Calculated properties

When LiSrAs (P-6m2) is calculated with GGA-PBEsol, the lowest zone-center optical phonon frequency (negative if imaginary) is 94.24 1/cm.

When ordered Mg0.5Hg0.5O (R-3m) is calculated with r²SCAN (remark: doubtful), the electron effective mass m* is 0.48 m_e.

When Cd3ZnSe2Te2 (Amm2) is calculated with Stillinger-Weber (force field), the lowest zone-center optical phonon frequency (negative if imaginary) is 60.16 1/cm.

We ran r²SCAN on In2PBi (P3m1) and found that its calculated density is 6.145 g/cm3, its mean NN distance is 2.683 Å, its a is 4.453 Å, its length of lattice vector c is 14.78 Å and its avg. NN distance at the Bi site (4 neighbors) is 2.854 Å.

We ran BEEF-vdW on YPdZnGe2 (yttrium palladium zinc germanide) (I-4m2) and found that its DOS within ~0.2 eV of E_F is 0.222 states/eV per atom.

We ran r²SCAN on LiYTe2 (lithium yttrium telluride) (R-3m) and found that its theoretical direct gap E_g,dir is 2.454 eV.

When Mo2Si3C5 (R3m) (-1% biaxial strain in the (0001) plane) is calculated with r²SCAN, the lowest zone-center optical phonon frequency (negative if imaginary) is 76.35 1/cm.

We ran GGA-PBEsol on Mg2Cd3ZnSe6 (magnesium cadmium zinc selenide) (P-4m2) and found that its electron effective mass m* is 0.11 m_e.

When gamma-trigermanium tetranitride (Fd-3m) (+2% uniaxial strain along [001], other dimensions held) is calculated with Hartree-Fock (remark: without LO-TO splitting), the highest-frequency Γ mode without LO–TO splitting is 955 1/cm. Experiment gives unstrained Ge3N4 (Fd-3m) a highest zone-centre phonon of 856 cm⁻¹ (powder, Raman spectroscopy).

We ran HSE on Cd4SnSe5 (cadmium tin selenide) (I4/mmm) (+2% uniaxial strain along [110], other dimensions held) and found that its theoretical VBM–CBM gap is 0.00 eV.

We ran HSE on WMoPt4 (P4/mmm) (+2.4% uniaxial strain along [001]) and found that its DOS within ~0.2 eV of E_F is 0.503 states/eV per atom and its σ_uniaxial (tensile > 0) is 6.882 GPa.

We ran HSE on In3P2Sb (Imm2) and found that its theoretical VBM–CBM gap is 0.60 eV.

When triiron aluminide (Fe3Al) (Fm-3m) (+3.6% biaxial strain in the (111) plane, other dimensions held) is calculated with r²SCAN, the DOS within ~0.2 eV of E_F is 0.792 states/eV per atom, the mean magnitude of the group velocity on the Fermi surface is 3.285 10⁵ m/s, the spin polarization ratio near the Fermi energy is -58.93 %, the largest local magnetic moment (spin contribution) is 2.786 Bohr magnetons, the E_strain is 30.11 meV atom⁻¹ and the average of the two in-plane principal stresses (tension taken as positive) is 10.46 GPa. When unstrained Fe3Al (Fm-3m) is measured, the ordered moment is 1.46 μB (for Fe, Fe II site, average).

When HgCd2Se3 (mercury cadmium selenide) (Cc) is calculated with HSE, the theoretical VBM–CBM gap is 0.92 eV.

When ZnInGaHfN4 (Pm) is calculated with optB88-vdW, the formation energy from the elements is -0.71 eV atom⁻¹.

We ran r²SCAN on CdTl2SiSe4 (I-42m) and found that its formation energy from the elements is -0.61 eV atom⁻¹.